Formula; Space group; Theory; Result; lab value
defect chalcopyrite CdGa₂S₄; -; r²SCAN; conduction-band effective mass 0.25 m_0; electron mass 0.19 m_e (single crystal, in the basal plane, 10 K, analysis of measured exciton spectra)
C₁₈H₁₆N₆; P2₁/c; r²SCAN+rVV10 shifted to the HSE06 gap; "energy at which direct absorption first reaches 1 per micrometre 4.15 eV; theoretical excess of the optical onset over the energy gap 0.10 eV; energy at which direct absorption first reaches 10 per micrometre 4.16 eV; absorption coefficient at 589 nm from direct transitions 0.00 per μm; η_max of an ideal 0.5 μm thick solar cell (direct transitions only) 0.0 %"; -